Crystal, Space group, System, Theory, Shear modulus of elasticity [GPa], Modulus of elasticity [GPa], experimental value
cubic FeOsU2, P2_13, -, r²SCAN, 44, 120, -
Zr2SnGeTe2, P4/nmm, -, r²SCAN, 61, 149, -
orthorhombic AsLuS, Pnma, -, r²SCAN, 63, 153, -
rhombohedral CeOPZn, R-3m, -, r²SCAN, 56, 141, -
MgPt2Bi, Fm-3m, -, r²SCAN, 15, 45, -
monoclinic rubidium tungstate (Rb2WO4), C2/m, -, r2SCAN+rVV10, 10, 28, -
hexagonal B4CrLi, P6/mmm, -, r²SCAN, 123, 287, -
triclinic C15F2Tl2, P1, -, r2SCAN+rVV10, 70, 170, -
cubic MnNi2Zr, Fm-3m, -, r²SCAN, 40, 110, -
EuVO2N, P4/mmm, -, r²SCAN, 119, 299, -
cubic GeMnRuV, F-43m, -, r²SCAN, 122, 316, -
NiGa2, Fm-3m, -, r²SCAN, 43, 115, -
Rb2SnO2, P212121, -, r2SCAN+rVV10, 16, 39, -
monoclinic Lu2S4Zr, P2/m, -, r²SCAN, 56, 138, -
orthorhombic CdHgTe2, Pmc2_1, -, r2SCAN+rVV10, 13, 35, -
ScTiCu2, P4/mmm, -, GGA-PBE, 41, 109, -
triclinic sodium carbonate (Na2CO3), P-1, -, GGA-PBE, 15.9, 42, -
orthorhombic CMoTa, P2_12_12, no spin, r²SCAN, 158, 403, -
TiVC2, P63/mmc, no spin, r²SCAN, 118, 312, -
tetragonal GdIrSi3, I4mm, -, r²SCAN, 69, 176, -
tetragonal MgS2Sc, I4_1/amd, no spin, r²SCAN, 54, 135, -
rock-salt yttrium monosulfide, Fm-3m, -, r²SCAN, 48, 125, "shear modulus 48.88 GPa (single crystal, isotropic average of ultrasonic single-crystal elastic constants), Young's modulus 125.5 GPa (single crystal, isotropic average of ultrasonic single-crystal elastic constants)"
orthorhombic sodium orthoniobate (Na3NbO4), Pmn2_1, -, r²SCAN, 16, 44, -
monoclinic BaNaO3Tl, C2/c, -, r2SCAN+rVV10, 37, 96, -